Simulation summary

In2Ga2Te3S (No. 42) by DFT-PBEsol → mean atomic volume 27 A^3/atom
KNiCl3 (Pm-3m) by DFT (r2SCAN) (remark: not the ground state; doubtful) → mean atomic volume 21 A^3/atom; vs measured: KNiCl3 (P63cm): volume 23.80 Å³/atom (diffraction)
CaY2Au2AgIn3 (No. 44) by DFT-PBEsol → mean atomic volume 22 A^3/atom
Cu3PS4 (No. 215) by vdW-DF-cx → mean atomic volume 17 A^3/atom; vs measured: Cu3PS4 (Pmn21): volume 17.52 Å³/atom (diffraction)
Sc2AlGaN4 (No. 6) by PET-MAD-S 1.6 (machine-learned potential) → mean atomic volume 13 A^3/atom
Au2InPd7Sn2 (No. 8), under 20 GPa by DFT (r2SCAN) → mean atomic volume 15 A^3/atom
Mg14Si5O24 (Pbam) by rigid-ion Morse (force field) → mean atomic volume 10 A^3/atom; vs measured: volume 9.72 Å³/atom (diffraction)
Mg2Au2Ga (No. 43) by PET-MAD-S 1.6 (machine-learned potential) → mean atomic volume 19 A^3/atom
Mg4Pd3In (No. 123), ε_[001] = -1.2%, uniaxial by PET-MAD-S 1.6 (machine-learned potential) → mean atomic volume 17 A^3/atom
Pd8AuGe2 (C2/m), +3% biaxial strain in the (001) plane by MACE-MPA-0 (machine-learned potential) → mean atomic volume 16 A^3/atom
SrCaMg4Al4N8 (P1), +2.25% biaxial strain in the (001) plane by DFT-PBEsol → mean atomic volume 13 A^3/atom
Ga3Al2N4P (No. 160), ε_[0001] = +2.4%, uniaxial by DFT-PBEsol → mean atomic volume 13 A^3/atom
Hf3TiP4 (P-3m1) by DFT-PBEsol → mean atomic volume 17 A^3/atom
MgZn3Cd2S2Se4 (No. 8) by PET-OMat-S+D3(BJ) (machine-learned potential) → mean atomic volume 24 A^3/atom
MnNi6Hg (No. 187) by DFT-PBEsol → mean atomic volume 12 A^3/atom
W2TiS5Te (Cm), +0.5% biaxial strain in the (001) plane by rev-vdW-DF2 → mean atomic volume 20 A^3/atom
TiNb15 (Pm-3m) by PET-OMAD-S (machine-learned potential) → mean atomic volume 17 A^3/atom
NaLiZnSe2 (P3m1) by DFT (r2SCAN) → mean atomic volume 21 A^3/atom
Ti3FePdNi3 (P4mm) by DFT-PBEsol → mean atomic volume 13 A^3/atom
matlockite-type BaFBr by DFT-PBEsol → mean atomic volume 25 A^3/atom; vs measured: volume 25.20 Å³/atom (diffraction)
TiZrCoSi2 (C2/m) by PET-OMat-S (machine-learned potential) → mean atomic volume 15 A^3/atom
NiIn5 (I4/mcm) by PET-OMat-S (machine-learned potential) → mean atomic volume 23 A^3/atom
Sn2Ge3S5 (No. 71) by PET-OMAD-S (machine-learned potential) → mean atomic volume 21 A^3/atom
MgHgTe2 (Pmn21) by PET-OMAD-S (machine-learned potential) → mean atomic volume 34 A^3/atom